DFT results

## TaNbCN (space group R3m), (11-20) surface, 9.5 Å film
PBE results
average nearest-neighbor distance ⟨dNN⟩: 2.106 Å
distance between the top and bottom atomic planes of the slab: 7.864 Å
minimum nearest-neighbour distance: 2.041 Å

## SiC (space group R-3m)
PET-OMAD-S (machine-learned potential) results
volume per atom: 10.9 Å³/atom
lab value: SiC (R3m): volume 10.33 Å³/atom (diffraction)

## NbAsP (space group C2/m), Cl substituting for P, 1 in 12
PBEsol results
a-axis length: 9.178 Å
lattice parameter b: 3.343 Å
cell parameter along the c axis: 7.571 Å
mean shortest interatomic distance from the doping site: 2.534 Å
ΔV_atom/V_atom: 0.900 %

## CdSn2O3 (space group C2/m), (100) surface, 13.7 Å film
PBE0@PBE results
calculated Eg: 2.68 eV

## VTiSi₄ (010) (space group #38), film thickness 6.9 Å
optB88-vdW results
density of electronic states g(E) within roughly 0.2 eV on either side of the Fermi level: 0.529 states/eV per atom

## SnTaSe₄ (space group #164), Se_Sn× defect, 24-atom cell, μi = μi(pure element)
SevenNet-l3i5 (machine-learned potential) results
remark: doubtful: it includes the strain energy of another functional's geometry
defect formation energy: 1.66 eV

## Al₃Ga₃PtPd₃La₂ (space group #156)
PBEsol results
density of electronic states g(E) within roughly 0.4 eV on either side of the Fermi level: 0.433 states/eV per atom
enthalpy of mixing ΔH_mix from the P6/mmm end members La₂Pd₄Ga₃Al₃ and La₂Pt₄Ga₃Al₃: -3.430 meV/atom

## Ti3WCN (space group C2)
r2SCAN results
volume per atom: 12.7 Å³/atom

## Ti₂La₂SiO₉ (space group #12), Siᵢ× defect, 28-atom cell, μi = μi(pure element)
MS2 results
remark: doubtful: it includes the strain energy of another functional's geometry
defect formation energy: 3.63 eV

## PtSnS₄ (space group #10), 2D form, 2 layers thick
rev-vdW-DF2 results
E_vac − E_CBM: 5.07 eV

## Al₃Cu₄ (112̄0) (space group #166), film thickness 6.7 Å
RPBE results
workfunction: 3.98 eV

## RuNi2Si6 (space group Immm), (001) surface, 17.5 Å film
r2SCAN results
density of electronic states g(E) within roughly 0.2 eV on either side of the Fermi level: 0.374 states/eV per atom

## In4NPAs2 (space group P1), neutral O interstitial, 32-atom cell
r²SCAN0+D4 results
remark: doubtful: the step to a band edge, which was taken from another method's bands, may not hold here
calculated width of the largest electronic gap close to EF: 0.431 eV
calculated gap between the highest occupied and lowest unoccupied levels: 0.431 eV

## In₆P₅As (space group #21)
r2SCAN results
calculated width of the largest electronic gap close to EF: 0.863 eV
calculated gap between the highest occupied and lowest unoccupied levels: 0.863 eV

## Ir₃CoW₂ (space group #166)
PBEsol results
remark: not the ground state
density of electronic states g(E) within roughly 0.4 eV on either side of the Fermi level: 1.205 states/eV per atom
spin polarization near EF: -16.22 %
largest local spin magnetic moment μ_spin: 0.882 Bohr magnetons

## elemental ruthenium, Bᵢ× defect, 36-atom host supercell
PBEsol results
density of electronic states g(E) within roughly 0.4 eV on either side of the Fermi level: 0.758 states/eV per atom

## Ga4AlP5 (space group Imm2)
SCAN results
remark: doubtful: it includes the strain energy of another functional's geometry
enthalpy of formation: -0.51 eV per atom

## Al₃Ir (010) (space group #12), film thickness 4.4 Å
SevenNet-l3i5 (machine-learned potential) results
surface energy γ: 1.75 J m⁻²

## NbTa₂N₅ (space group #36)
MACE-MPA-0 (machine-learned potential) results
vt (polycrystal): 3.042 km/s
Debye temperature from elastic constants: 432.4 K

## W, (001) film, about 14 Å thick, with Ta for the outermost W
PBE results
workfunction: 4.09 eV

## Ge3Si3P4As2 (space group Cm), sheet, 1 layer
PBE+D3(BJ) results
energy of cleavage: 0.42 J m⁻²

## AlGaO₃ (space group #161)
PBE results
volume per atom: 9.4 Å³/atom

## InY₃P₂N₂ (space group #123)
PBEsol results
volume per atom: 18.2 Å³/atom

## SnZrSSe₃ (space group #8)
PBE+D3(BJ) results
a-axis length: 13.72 Å
lattice parameter b: 3.752 Å
cell parameter along the c axis: 13.04 Å
density: 5.409 g/cm^3
average nearest-neighbor distance ⟨dNN⟩: 2.635 Å
lattice parameter β (conventional cell): 118.8 degrees